Calculated properties

Experimentally, FeCl2 (R-3m) has an ordered moment of 4.4 μB (hexagonal, for Fe, neutron diffraction). revPBE predicts that lawrencite (FeCl2) (R-3m) (remark: it relaxed far from the starting structure) has a spin moment of Fe of 3.52 μB.
Experimentally, BaFe12O19 (P63/mmc) has an ordered moment of 4.27 μB (single crystal, for Fe, 4 K, single-crystal neutron diffraction). LAK gives magnetoplumbite-type barium hexaferrite a spin moment of Fe of 3.92 μB and a spin moment of O of 0.44 μB.